Computed values

When Ir2Zn2B (Cmcm) is calculated with DFT (r2SCAN), the volume is 12.7 Å^3/atom. As measured, it has a volume of 12.73 Å³/atom (diffraction).
We ran DFT (r2SCAN) on Rb3Ta(O2)4 (I-42m) and found that its volume is 16.7 Å^3/atom. When it is measured, the volume is 16.76 Å³/atom (diffraction).
When Ga2GeSe (I-42d) is calculated with vdW-DF-cx, the volume is 23.9 Å^3/atom.
When Eu4As2O (I4/mmm) is calculated with DFT (r2SCAN), the volume is 25.5 Å^3/atom. Experiment gives it a volume of 26.57 Å³/atom (diffraction).
We ran DFT (r2SCAN) on TaPt6Zn (P4/mmm) and found that its volume is 15.2 Å^3/atom.
We ran DFT (r2SCAN) on Sr3MoO6 (R-3) and found that its volume is 15.9 Å^3/atom.
We ran DFT (r2SCAN) on Fe4Al3Si (I4/mmm) and found that its volume is 11.7 Å^3/atom.
When Mg4AuIn2 (I4/mmm) is calculated with r²SCAN+rVV10, the volume is 21.1 Å^3/atom.
We ran DFT (r2SCAN) on antiperovskite Na3OBr and found that its volume is 18.7 Å^3/atom.
When AsIO5 (Cc) is calculated with DFT (r2SCAN), the volume is 15.2 Å^3/atom.
We ran r²SCANh on Zn16ZrTi7O32 (C2) and found that its volume is 10.8 Å^3/atom.
We ran DFT (r2SCAN) on Lu3PtAl3Ge2 (P-62m) and found that its volume is 18.7 Å^3/atom.
When FeCd15Sn16As24P8 (P1) is calculated with r²SCAN+rVV10, the volume is 27.0 Å^3/atom.
When rock-salt YP is calculated with DFT (r2SCAN), the volume is 22.9 Å^3/atom. Measurements on it find a volume of 22.69 Å³/atom (diffraction).
We ran DFT (r2SCAN) on Na4TiO4 (Cmcm) and found that its volume is 13.9 Å^3/atom.
We ran DFT (r2SCAN) on Hg2TeO5 (Pna21) and found that its volume is 13.6 Å^3/atom. As measured, Hg2TeO5 (Pna21) has a volume of 13.42 Å³/atom (diffraction).